Computed values

Ga2Ir [#225] by r2SCAN => volume 16.9 Å³ per atom [lab value: Ga2Ir (Cmcm): volume = 15.32 Å³/atom (diffraction)]
TaW7 [#123] by r2SCAN => volume 16.1 Å³ per atom
AlOSb6Zr10 [#162] by r2SCAN => volume 20.7 Å³ per atom
Y2N [P-3m1], no spin by rev-vdW-DF2 => volume 20.8 Å³ per atom
ordered Sn0.5Ge0.5Te [#6] by r2SCAN+rVV10 => volume 30.2 Å³ per atom
TiNi [P-3] by r2SCAN => volume 13.3 Å³ per atom [lab value: volume = 13.66 Å³/atom (diffraction)]
Al7In24LuN32 [#1] by r2SCANh => volume 14.2 Å³ per atom
Cr2MnTe4 [#12] by r2SCAN+rVV10 => volume 25.4 Å³ per atom
Re3Ni [P63/mmc] by r2SCAN+rVV10 => volume 13.5 Å³ per atom
HfNi4Pd [#216] by r2SCAN => volume 12.6 Å³ per atom
TlNiS [I41/a] by r2SCAN+rVV10 => volume 19.4 Å³ per atom
In3Pd2Sc3 [#189] by r2SCAN => volume 20.3 Å³ per atom
Al2S4Zn [#227] by r2SCAN => volume 17.9 Å³ per atom [lab value: volume = 17.88 Å³/atom (diffraction)]
La3B6C2N [C2/m] by r2SCAN => volume 12.8 Å³ per atom
CSSc2 [#166] by r2SCAN+rVV10 => volume 15.1 Å³ per atom
Sm16Zn7AlSb32 [I-42m] by r2SCAN+rVV10 => volume 26.8 Å³ per atom
Hf3Pd12Hg [P4/mmm] by r2SCAN => volume 15.9 Å³ per atom
BCaPd3 [#221], spin-paired calculation by r2SCAN+rVV10 => volume 15.4 Å³ per atom
MgPt7 [#225] by r2SCAN => volume 15.2 Å³ per atom
AlCa3Na3Sb4 [#186] by r2SCAN+rVV10 => volume 29.7 Å³ per atom [lab value: volume = 30.01 Å³/atom (200 K, diffraction)]
In2AlN3 [I-4m2] by r2SCAN+rVV10 => volume 13.6 Å³ per atom
TiP2 [Pnma] by r2SCAN => volume 14.2 Å³ per atom
La3N2Sn [#59] by r2SCAN => volume 25.4 Å³ per atom
Hf3O32Sr24V [#123] by HSEsol => volume 16.6 Å³ per atom